Calculated properties

RbTlAl2O4 (space group Pmn21) by r2SCAN meta-GGA => formation energy -2.55 eV/atom
Fe2CoAs2P4 (space group P21/c), (100) slab, NM calculation by r2SCAN meta-GGA => ionization potential 5.01 eV
CoIrSb6 (space group Pn-3) by HSE06 hybrid DFT => calculated least direct gap 0.44 eV, calculated band gap with spin-orbit coupling 0.41 eV
CaSc4B4ON2 (space group P3m1) by r2SCAN meta-GGA => shear modulus 158 GPa, Young's modulus 368 GPa
Ga2BiSb2 (space group Cmc21) by Meep, on r2SCAN with the gap of HSE06 => wire-grid extinction ratio at 365 nm 43.8 dB, wire-grid transmittance at 365 nm 61 %
MoBO4 (space group I41/amd) by r2SCAN+U => bulk modulus 258 GPa
NaInTe2 (space group I-42d) by r2SCAN+rVV10, for its lowest face => surface energy 0.35 J/m²
HfPd2Au3 (space group P4/mmm) by r2SCAN meta-GGA => volume 16.9 Å³/atom
ScZr2Nb5Cu4 (space group P4/mmm), spin-orbit: if heavy by isotropic Eliashberg theory in r2SCAN => superconducting temperature by isotropic Eliashberg theory 8.7 K
demicheleite-(I) (bismuth thioiodide) by HSE06 hybrid DFT => calculated band gap 2.56 eV [observed: band gap = 1.59 eV]
TiTaIrPtGe2 (space group Pmc21) by HSE06 hybrid DFT => formation energy -0.75 eV/atom
Cr3Re2C4 (space group R3m), (10-17) slab, NM calculation by r2SCAN meta-GGA => surface energy 3.28 J/m2